crystal; space group; system; lab value; method; result
ZnHg3Te4; P-43m; -; -; DFT (PBEsol); "shear modulus (Hill average) 15.75 GPa; Young's modulus (Hill average) 42.19 GPa; highest zone-centre vibration of the computed cell 165.5 cm⁻¹; energy of mixing from ZnTe and HgTe in the F-43m structure 8.109 meV/atom; Poisson's ratio (Hill average) 0.340; longitudinal speed of sound in a polycrystal 2.950 km/s"
CuAu-ordered Ga₀.₅Al₀.₅As; -; -; -; HSE06@PBE; computed band gap 1.77 eV
VZrTiN3; I4mm; -; -; DFT-LDA; density of states within about 0.2 eV of the Fermi level 0.550 states/eV per atom
SrIr₂; Fd3̄m; ε_biax = -1.5% in the (001) plane; -; DFT (PBEsol); "resistivity times mean free path, ρλ (along c) 17.79 10⁻¹⁶ Ω m²; energy relative to the unstrained cell 5.292 meV/atom; mean in-plane stress, positive in tension -3.230 GPa"
B2 CaCd; Pm-3m; -; -; r2SCAN meta-GGA; bulk modulus 34 GPa
wurtzite zinc(II) sulfide; P6₃mc; uniaxial [0001] strain of -3%; unstrained ZnS (2H, P63mc): band gap = 3.91 eV (2 K, gap at Gamma); GW (G0W0@PBE); computed band gap 3.53 eV
zinc-blende AlAs; F-43m; +4.5% uniaxial strain along [001]; -; SevenNet-0 (machine-learned potential); "energy relative to the unstrained cell 9.637 meV/atom; uniaxial stress, positive in tension 2.958 GPa"
rock-salt calcium sulphide; -; pressure: 3 GPa; CaS (NaCl structure, Fm-3m) at ambient pressure: band gap = 4.43 eV (2 K, indirect, X-Gamma); GW (G0W0@LDA); computed band gap 3.98 eV
zinc-blende indium(III) phosphide; F4̄3m; uniaxial [111] strain of -2.4%; unstrained InP (F-43m): electron mass = 0.077 m_e (at Γ); PBE+D3(BJ); electron effective mass 0.05 m_e
ordered InP₀.₅Sb₀.₅; R3̄m; -; -; r2SCAN meta-GGA; lowest optical phonon at the zone centre (negative if imaginary) 77.40 cm⁻¹
PtCu; Pmmn; -; -; DFT (PBE); "density of states within about 0.2 eV of the Fermi level 0.806 states/eV per atom; mean Fermi velocity 3.705 10⁵ m/s"
rock-salt TiN; Fm-3m; -; volume = 9.51 Å³/atom (diffraction); DFT (PBE); volume 9.6 Å³/atom